DFT results

orthorhombic ordered W0.5Mo0.5PI in Pmc2_1, No. 26, biaxially strained by -4.5% in the (010) plane by r2SCAN -> computed energy band gap 0.00 eV
orthorhombic HfFe6Ga6 in Immm, No. 71, biaxially strained by +3% in the (001) plane by LAK -> computed energy band gap 0.00 eV
rhombohedral AgIn2 in R3m, No. 160, under an applied pressure of 2 GPa by SCAN -> computed energy band gap 0.00 eV; vs expt.: AgIn2 (C16, I4/mcm) at ambient pressure: band gap 0 eV (a metal, no gap)
Ga2CO in P3m1, at 2.5 GPa by PBE -> computed energy band gap 0.00 eV
NbWReS6, free-standing 2D crystal by GLLB-SC -> computed energy band gap 1.80 eV
rhombohedral YAl3O6 in R3, No. 146, +1.6% [0001] uniaxial strain by HSE06@PBE -> computed energy band gap 6.99 eV
tetragonal Ba2ZrSnO6 in P4/mmm, No. 123, P = 8 GPa, initial space group P4/mmm by HSE06@PBE -> computed energy band gap 5.83 eV; vs expt.: BaZr0.5Sn0.5O3 (alloy, Pm-3m) at ambient pressure: band gap 4.2 eV (UV-vis diffuse reflectance at room temperature)
tetragonal TaMnC in I-4m2, No. 119 by PBE (remark: not the ground state) -> computed energy band gap 0.00 eV
orthorhombic SnSi2Ge3 in Imm2, No. 44, biaxially strained by +2.4% in the (001) plane by PBEsol+SOC -> computed energy band gap 0.00 eV
triclinic ordered InSe0.25S0.75 in P1, No. 1, biaxially strained by +0.75% in the (001) plane by HSE06@PBE -> computed energy band gap 1.88 eV
GaAl3O6 in R3 by PBE0@PBE -> computed energy band gap 7.39 eV; vs expt.: GaAl3O6 (alloy, R-3c): band gap 7.88 eV (film, XPS energy-loss onset)
rhombohedral Ga4Al3Sb7 in R3m, No. 160 by rSCAN -> computed energy band gap 0.74 eV
trigonal NiAuCu2Sn4 in P3m1, No. 156 by PBE -> computed energy band gap 0.00 eV
tetragonal MgLa2TiO6 in P4/mmm, No. 123 by PW91 -> computed energy band gap 1.90 eV
tetragonal RuCoAl2 in P4/mmm, No. 123, under an applied pressure of 6 GPa by PBE -> computed energy band gap 0.00 eV
tetragonal LiLaW2Se8 in I-4, No. 82 by PBE -> computed energy band gap 0.41 eV
tetragonal YNbO4 in P-4m2, No. 115, under an applied pressure of 20 GPa by PBE0 -> computed energy band gap 3.81 eV; vs expt.: YNbO4 (monoclinic fergusonite, C2/c) at ambient pressure: band gap 4.55 eV (powder, UV-vis diffuse reflectance)
tetragonal ordered Ba0.5Sr0.5TiO3 in P4/mmm, No. 123 by HSEsol -> computed energy band gap 3.11 eV; vs expt.: Ba0.5Sr0.5TiO3 (alloy, Pm-3m): optical gap 3.05 eV (film, spin-coated at 5500 rpm on Si(100), annealed 850 C, reflectance Tauc plot)
SnSiO4 in P21 by HSE06@PBE -> computed energy band gap 4.77 eV
zinc-blende CdSe by B3PW91 -> computed energy band gap 1.67 eV; vs expt.: band gap 1.7 eV (zincblende, 300 K)
tetragonal LaBiAl2O6 in P4_2/mcm, No. 132, under an applied pressure of 4 GPa by HSEsol (remark: doubtful: the step to a band edge, which was taken from another method's bands, may not hold here) -> computed energy band gap 4.26 eV
tetragonal CuSn2ZnO4 in P4mm, No. 99, under an applied pressure of 2 GPa by PBE+D3(BJ) -> computed energy band gap 0.00 eV
2H-GaS, lattice fixed to that of GaSe by PBE0@PBE -> computed energy band gap 2.30 eV; vs expt.: unstrained GaS (P63/mmc): band gap 2.55 eV (derivative of transmittance and reflectance spectra)
cubic Pt3Ga7 in Im-3m, No. 229 by PBEsol -> computed energy band gap 0.00 eV